DFT results

formula, space group, system, theory, remark, result, experiment
GaSc4Fe6MnO18, P21/c, -, r2SCAN+U+rVV10, the magnetic order is undecided, magnetic moment 0.00 μB per atom, -
ZnGa2ZrN4, P3m1, no spin, r2SCAN meta-GGA, -, theoretical band gap 2.14 eV, -
ZrB2P2, P-6m2, -, r2SCAN meta-GGA, -, magnetic moment 0.00 μB per atom, -
ScB3S6, P21/c, -, r2SCAN+rVV10, -, volumetric mass density 2.34 g/cc; E_hull (compound itself excluded from the hull) 49 meV/atom; crystal binding energy relative to isolated atoms 5.02 eV atom⁻¹, -
LaFeCoP2, I-4m2, -, DFT (PBEsol), -, shear modulus G 84 GPa; tensile modulus 209 GPa, -
Sr6Nb4O15, P-1, -, r2SCAN meta-GGA, -, V/N 13.8 Å³ per atom, -
AlFeSrGe2, P3m1, -, r2SCAN meta-GGA, -, volumetric mass density 4.67 g/cc; E_hull (compound itself excluded from the hull) 167 meV/atom; crystal binding energy relative to isolated atoms 3.84 eV atom⁻¹, -
Mo4AlN8, P-1, no spin, r2SCAN meta-GGA, -, formation energy from the elements -0.48 eV atom⁻¹, -
Cr4Nb2C3, P21/m, -, r2SCAN meta-GGA, -, formation energy from the elements -0.22 eV atom⁻¹, -
Ag2IrWO6, P21/m, -, r2SCAN meta-GGA, -, magnetic moment 0.00 μB per atom, -
IrSiO4, P21, -, r2SCAN meta-GGA, the magnetic order is undecided, magnetic moment 0.02 μB per atom, -
GaPO4, C2221, -, the RPA on two polymorphs, -, random-phase approximation (RPA) correction to the energy with respect to the initial structure 0.0 meV/atom; energy with respect to the starting phase in the random-phase approximation 0.0 meV/atom; RPA lowering of the energy relative to the starting structure 0.0 meV/atom, -
LiAlO2 (lithium aluminium oxide), I-42d, -, r2SCAN+rVV10, -, formation energy from the elements -2.97 eV atom⁻¹, "LiAlO2 (P41212): formation enthalpy = -1190 kJ/mol (298 K, Kubaschewski's thermochemical tables)"
(103)-oriented Sn2CdAs2 surface, I41/amd, -, r2SCAN+rVV10, -, E_surf 0.51 J m-2, -
Ti2IrO6, P21/c, -, r2SCAN+U, -, largest atom-resolved magnetic moment 0.27 Bohr magnetons; μ_0M_s 0.00 T; Fermi-level spin polarization magnitude 0.00 %; energy advantage of parallel spin alignment over the best alternative arrangement -6 meV per magnetic atom, -
NbMg2N3, R3c, -, r2SCAN meta-GGA, -, magnetic moment 0.00 μB per atom, -
TlFeO4C, Pnma, -, HSE06 hybrid DFT, -, formation energy from the elements -1.39 eV atom⁻¹, -
MnIr, P4/mmm, -, DFT (PBEsol), -, V/N 12.8 Å³ per atom, volume = 13.53 Å³/atom (diffraction)
Ba2Sc2Te5, Pnma, -, r2SCAN meta-GGA, -, theoretical E_g^dir 0.45 eV, -
Rh4O3, P321, -, r2SCAN meta-GGA, -, volumetric mass density 9.26 g/cc; E_hull (compound itself excluded from the hull) 106 meV/atom; crystal binding energy relative to isolated atoms 4.86 eV atom⁻¹; D(E_F) 0.42 per eV per atom, -
NiCrSi2, R3, -, r2SCAN meta-GGA, the magnetic order is undecided, largest atom-resolved magnetic moment 2.17 Bohr magnetons; μ_0M_s 0.23 T; Fermi-level spin polarization magnitude 48 %; energy advantage of parallel spin alignment over the best alternative arrangement -18 meV per magnetic atom, -
NiMg4O5, I4/m, -, r2SCAN meta-GGA, -, magnetic moment 0.00 μB per atom, -
Ru3Mn4Mo, P-6m2, "double counting: fixed, bands: pbesol, kelvin: 600", "PBEsol+DMFT at 600 K with a fixed double counting, paramagnetic", -, "DMFT bandgap E_g in the PM phase 0.0 eV; DMFT long-time local moment along one axis in the paramagnetic state, maximum over sites 3.01 Bohr magnetons; largest equal-time local moment along one axis in DMFT 3.35 Bohr magnetons", -
AuFeF5, C2/c, -, r2SCAN+rVV10, -, largest atom-resolved magnetic moment 3.96 Bohr magnetons; μ_0M_s 0.47 T; energy advantage of parallel spin alignment over the best alternative arrangement 5 meV per magnetic atom, -
BiInNb3, P4/nmm, -, r2SCAN+rVV10, -, formation energy from the elements -0.06 eV atom⁻¹, -
Cr3O4 (trichromium tetroxide), I41/amd, -, r2SCAN+U, -, V/N 10.4 Å³ per atom, -
WCuKS4, I-4, -, r2SCAN meta-GGA, -, volumetric mass density 3.88 g/cc; E_hull (compound itself excluded from the hull) -3 meV/atom; crystal binding energy relative to isolated atoms 4.36 eV atom⁻¹, -
Al2TiS4, C2, -, r2SCAN+rVV10, -, V/N 17.4 Å³ per atom, -
NiSr2O4, Fd-3m, -, r2SCAN meta-GGA, -, shear modulus G 41 GPa; tensile modulus 108 GPa, -
Bi2Ge2S5, Pnma, -, r2SCAN+rVV10, -, theoretical band gap 1.27 eV, -
VO7N2, I4/mcm, -, r2SCAN+U+rVV10, -, volumetric mass density 2.40 g/cc; E_hull (compound itself excluded from the hull) 119 meV/atom, -
Mg3SbP, P63cm, -, HSE06+D3, -, theoretical E_g^dir 2.46 eV; volumetric mass density 3.11 g/cc, -